With GGA-PBEsol, we obtain for Ca₄TiSiO₈ (Cmmm) a cell volume per atom of 11.3 Å3/atom.
Calculations on PdCuSbO (P4/nmm) with r2SCAN+SOC yield a cell volume per atom of 18.2 Å3/atom.
Calculations on NaInSi (P4/nmm) with LDA yield a cell volume per atom of 23.2 Å3/atom.
With r²SCAN, we obtain for YSc₂AlN₄ (Pmmm) a cell volume per atom of 11.5 Å3/atom.
Calculations on WMoN (P2/m) with PET-OMAD-S (machine-learned potential) yield a cell volume per atom of 11.7 Å3/atom.
Calculations on Ir₂ZnAl (Fm3̄m) with HSEsol yield a cell volume per atom of 13.1 Å3/atom.
With PET-OMAD-S (machine-learned potential), we obtain for Rb2AuAgS2 (C2/m) a cell volume per atom of 33.1 Å3/atom.
Calculations on LiMgLaPd2 (I-4m2) with PET-OMAD-S (machine-learned potential) yield a cell volume per atom of 19.9 Å3/atom.
Calculations on SnSi₂Ge₃ (Cm) with r²SCAN yield a cell volume per atom of 23.6 Å3/atom.
Calculations on HfRu2B2 (I4/mmm) (at 8 GPa) with LDA yield a cell volume per atom of 11.3 Å3/atom.
With r2SCAN+D3(BJ), we obtain for YPSe4 (P-1) (at 1 GPa) a cell volume per atom of 25.7 Å3/atom.
Experiment gives unstrained SiS2 (I-42d) a volume of 21.34 Å³/atom (diffraction). Calculations on tetragonal silicon(IV) sulfide (I4̄2d) (ε_biax = -1.6% in the (110) plane) with SOGGA11 yield a cell volume per atom of 26.0 Å3/atom.
Measurements on Ba2ZrO4 (I4/mmm) at ambient pressure find a volume of 17.16 Å³/atom (diffraction). With rigid-ion Morse (force field), we obtain for K2NiF4-type Ba₂ZrO₄ (under 6 GPa) a cell volume per atom of 16.2 Å3/atom.
With GGA-PBEsol, we obtain for ZnInAl₃ (Cm) a cell volume per atom of 19.1 Å3/atom.
With HSE12s+SOC, we obtain for RbTlO (R3m) a cell volume per atom of 24.0 Å3/atom.
With MACE-MPA-0 (machine-learned potential), we obtain for Ba₂TaSnO₆ (P4/mmm) (under uniaxial strain of -1.5% in the [110] direction) a cell volume per atom of 14.9 Å3/atom.